DFT results

We ran r2SCANh on β-Li3VO4 and found that its calculated smallest valence-to-conduction band gap at the same k-point is 5.365 eV. As measured, Li3VO4 (Pmn21) has an optical gap of 3.87 eV (single crystal, UV-visible transmission edge).
When a sheet of BiSbSe2Te is calculated with HSE06@PBE, the calculated smallest valence-to-conduction band gap at the same k-point is 1.794 eV.
We ran HSE06 on MgGeHf2O6 (R3) and found that its calculated smallest valence-to-conduction band gap at the same k-point is 4.083 eV.
When the tungsten molybdenum telluride WMoTe4 (P-6m2) (+1.6% isotropic strain within the (0001) plane) is calculated with GLLB-SC, the calculated smallest valence-to-conduction band gap at the same k-point is 1.028 eV.
When B1 AlN (+1.6% isotropic strain within the (111) plane) is calculated with GW (G0W0@PBE), the calculated smallest valence-to-conduction band gap at the same k-point is 6.644 eV. As measured, AlN (F-43m) has a smallest direct gap of 5.93 eV (film, spectroscopic ellipsometry).
We ran PBE0 on SnGeTe2 (R3m) and found that its calculated smallest valence-to-conduction band gap at the same k-point is 0.982 eV.
We ran PBEsol+D3(BJ) on Mg2GeSiN4 (Pc) (-2% strain applied along the [100] axis) and found that its calculated smallest valence-to-conduction band gap at the same k-point is 3.727 eV.
When Ge2STe (Cm) is calculated with GW (G0W0@PBE), the calculated smallest valence-to-conduction band gap at the same k-point is 0.894 eV.
When the magnesium cadmium zinc oxide Mg2CdZnO4 (P4/mmm) (+2% isotropic strain within the (110) plane) is calculated with PBEsol (remark: doubtful: the gap is so narrow that the bands may be crossed or inverted), the calculated smallest valence-to-conduction band gap at the same k-point is 1.893 eV.
We ran HSE06@PBE on Al2PSb (R3m) and found that its calculated smallest valence-to-conduction band gap at the same k-point is 0.998 eV.
We ran PBEsol on the lead hafnium titanium oxide Pb2HfTiO6 (P4/mmm) (pressure: 2 GPa) and found that its calculated smallest valence-to-conduction band gap at the same k-point is 1.569 eV.
We ran SCAN on the hafnium zirconium oxide Hf3ZrO8 (Amm2) and found that its calculated smallest valence-to-conduction band gap at the same k-point is 5.024 eV.
We ran HSE06 on BaSr2Ti3O9 (P-3m1) (+2.25% biaxial strain in the (0001) plane, other dimensions held) and found that its calculated smallest valence-to-conduction band gap at the same k-point is 3.283 eV.
We ran PBE0@PBE on In3GaTeSe3 (Pm) (-2.25% isotropic strain within the (001) plane) and found that its calculated smallest valence-to-conduction band gap at the same k-point is 2.006 eV.
We ran GW (G0W0@PBE) on tetragonal PbTiO3 (P4mm) and found that its calculated smallest valence-to-conduction band gap at the same k-point is 3.794 eV.
When the aluminum niobium oxide AlNbO4 (P-4m2) is calculated with PBEsol, the calculated smallest valence-to-conduction band gap at the same k-point is 2.080 eV.
We ran HSE06@PBE on Bi3InSeTe5 (Cm) and found that its calculated smallest valence-to-conduction band gap at the same k-point is 1.142 eV.
We ran HSE06@PBE on HgSO4 (F-43m) (pressure: 6 GPa) and found that its calculated smallest valence-to-conduction band gap at the same k-point is 4.664 eV.
When Zr2SnGeO8 (I-42m) is calculated with HSE06, the calculated smallest valence-to-conduction band gap at the same k-point is 4.007 eV.
When the lanthanum yttrium aluminum oxide La2YAlO6 (P4/mmm) is calculated with HSE06, the calculated smallest valence-to-conduction band gap at the same k-point is 3.228 eV.
When the cadmium zinc oxide CdZnO2 (P-4m2) (+1.2% isotropic strain within the (001) plane) is calculated with LDA (remark: doubtful: the gap is so narrow that the bands may be crossed or inverted), the calculated smallest valence-to-conduction band gap at the same k-point is 0.085 eV.
We ran HSE06@PBE on the aluminum indium nitride AlInN2 (P3m1) and found that its calculated smallest valence-to-conduction band gap at the same k-point is 1.577 eV. As measured, Al0.5In0.5N (alloy, wurtzite, P63mc) has an optical gap of 2.56 eV (film, sputtered on sapphire, degenerate n-type 10^20-10^21 cm-3, Burstein-Moss shifted).
When Al4B3P7 (Cm) is calculated with HSE06, the calculated smallest valence-to-conduction band gap at the same k-point is 1.671 eV.
We ran PBE0@PBE on Sn2Ge3SiN8 (C2) and found that its calculated smallest valence-to-conduction band gap at the same k-point is 3.130 eV.
We ran LDA (VWN) on a two-dimensional structure of GeSc2SeTe3 (remark: doubtful: the gap is so narrow that the bands may be crossed or inverted) and found that its calculated smallest valence-to-conduction band gap at the same k-point is 0.574 eV.
When a two-dimensional structure of Sn3GeSe4 is calculated with HSE06@PBE, the calculated smallest valence-to-conduction band gap at the same k-point is 1.616 eV.
We ran optB88-vdW on matlockite-type BaFCl (P4/nmm) and found that its calculated smallest valence-to-conduction band gap at the same k-point is 5.431 eV.
When the lanthanum yttrium aluminum oxide LaYAl2O6 (I-42m) (pressure: 1.5 GPa) is calculated with optB86b-vdW+U, the calculated smallest valence-to-conduction band gap at the same k-point is 3.690 eV.
When Al3NO3 (R-3m) (-1% strain applied along the [0001] axis) is calculated with HSE06@PBE, the calculated smallest valence-to-conduction band gap at the same k-point is 5.798 eV.
When rutile GeO2 (P42/mnm) (+2.25% biaxial strain in the (110) plane) is calculated with PBE, the calculated smallest valence-to-conduction band gap at the same k-point is 0.700 eV. When unstrained GeO2 (rutile, P42/mnm) is measured, the band gap is 4.6 eV (single crystal, spectroscopic ellipsometry).
When double perovskite Sr2MgWO6 (I4/m) (+2% (001) biaxial strain, out-of-plane dimension fixed) is calculated with r2SCAN, the calculated smallest valence-to-conduction band gap at the same k-point is 3.399 eV. Experiment gives unstrained Sr2MgWO6 (I4/m) an optical gap of 3.6 eV (onset of absorption, approximate).
When the yttrium scandium indium nitride YSc2In2N5 (Imm2) is calculated with AM05, the calculated smallest valence-to-conduction band gap at the same k-point is 0.916 eV.